First-principles data

formula	symmetry	system	functional	remark	result	experimental value
Ca$_2$MnP$_2$O$_9$	C2/c	-	PBE+U	-	V/N 11.4 Å³ per atom	-
La$_2$PbZrO$_6$	R$\bar{3}$	-	r²SCAN0	-	computed band gap E$_g$ 4.37 eV	-
ordered Ga$_{0.75}$Al$_{0.25}$N	P3m1	-0.5% isotropic strain within the (0001) plane	GLLB-SC	-	CBM effective mass 0.24 m_e	-
ordered HgSe$_{0.25}$Te$_{0.75}$	R3m	-	PET-MAD-S 1.6+D3(BJ) (machine-learned potential)	-	B$_0$ 42 GPa	-
lithium fluoroborate (LiBF$_4$)	P$\bar{4}$3m	-	rSCAN	-	ΔH$_f$ -3.14 eV/atom	LiBF4 (P3121): formation enthalpy -1838.4 kJ/mol, or -3.1756 eV/atom (298 K)
Zr$_4$GeO$_{10}$	Immm	-	r2SCAN	-	density 6.229 g/cm³; average nearest-neighbor distance 2.139 Å; lattice parameter a 3.582 Å; unit-cell edge length b 5.034 Å; length of lattice vector c 17.67 Å; average nearest-neighbor distance at the 8-coordinate Ge site 2.106 Å	-
ordered Ga$_{0.75}$Al$_{0.25}$Sb	R3m	-	PBEsol	-	computed band gap E$_g$ 0.18 eV	-
LiPbP	P4$_2$/mmc	-	PBEsol	-	density 5.373 g/cm³; average nearest-neighbor distance 2.536 Å; lattice parameter a 4.697 Å; length of lattice vector c 6.866 Å; average nearest-neighbor distance at the 2-coordinate P site 2.349 Å	-
ordered Ge$_{0.25}$Sn$_{0.75}$O	Cm	at p = 2 GPa	rev-vdW-DF2	-	lattice parameter a 4.878 Å; unit-cell edge length b 4.642 Å; length of lattice vector c 11.40 Å; density 6.343 g/cm³; average nearest-neighbor distance 2.072 Å	-
Cd3SSeTe	Imm2	-	r2SCAN	-	hole effective mass (harmonic mean over directions) 0.247 m_e	-
BaCrSb$_2$	I4/mmm	[001] axis strained uniaxially by +1.5%	PBE	-	V/N 30.6 Å³ per atom	-
ordered AlP$_{0.5}$Sb$_{0.5}$	P3m1	-	r2SCAN	without LO-TO splitting	maximum zone-center phonon frequency (no LO-TO splitting) 418 cm^-1	-
sulphotsumoite (Bi$_3$Te$_2$S)	-	-2.4% isotropic strain within the (0001) plane	PET-MAD-S 1.6+D3(BJ) (machine-learned potential)	-	lowest optical phonon frequency at Γ (imaginary shown as negative) 14.30 cm^-1	-
HfSSe	P3m1	+4.5% uniaxial strain along [0001]	optB88-vdW	-	ΔE vs. the undeformed cell 4.654 meV atom⁻¹; σ$_{uniaxial}$ (tensile > 0) 1.188 GPa	-
VSnSe$_4$	P$\bar{3}$m1	+0.75% isotropic strain within the (0001) plane	LDA	-	net magnetization 0.19 Bohr magnetons per atom	-
2H-tin(IV) sulfide	-	-2.4% isotropic strain within the (0001) plane	LDA (VWN)	-	computed band gap E$_g$ 1.15 eV	unstrained SnS2 (P-3m1): band gap 2.28 eV (single crystal, XPS and inverse photoemission)
CdCoO3	P4/mmm	at 2 GPa	PBEsol	-	lattice parameter a 3.599 Å; length of lattice vector c 3.907 Å; density 7.196 g/cm³; average nearest-neighbor distance 1.980 Å; shortest bond length from Co to its first coordination sphere 1.800 Å; maximum distance from Co to its first-shell neighbors 1.953 Å	-
AuCoAs	P$\bar{6}$2m	at p = 7.5 GPa	PBEsol	-	net magnetization 0.26 Bohr magnetons per atom	-
wurtzite ZnO	P63mc	-	LDA	without LO-TO splitting	maximum zone-center phonon frequency (no LO-TO splitting) 555 cm^-1	highest zone-centre phonon 551.7 cm⁻¹ (single crystal, 10 K, inelastic neutron scattering)
ordered Zr$_{0.5}$Ti$_{0.5}$S$_{1.5}$Se$_{0.5}$	P3m1	+2% [11$\bar{2}$0] uniaxial strain, lateral dimensions fixed	r²SCAN+D3(BJ)	-	computed band gap E$_g$ 0.20 eV	-
alpha-quartz germania	P3$_2$21	-	PBE	-	V/N 14.3 Å³ per atom	volume 13.53 Å³/atom (diffraction)
CsGaS$_2$-mC16	-	-	PBE	-	V/N 33.1 Å³ per atom	volume 30.83 Å³/atom (diffraction)
PdPt$_2$Ni	Pmmm	[010] axis strained uniaxially by -3.6%	EAM (force field)	-	V/N 13.8 Å³ per atom	-
Mo2VReS8	Pmm2	+1.2% biaxial strain in the (010) plane	r²SCAN+D3(BJ)	-	maximum distance from Mo to its first-shell neighbors 2.420 Å; lattice strain Δd/d$_0$ of the (010) planes -0.196 %	-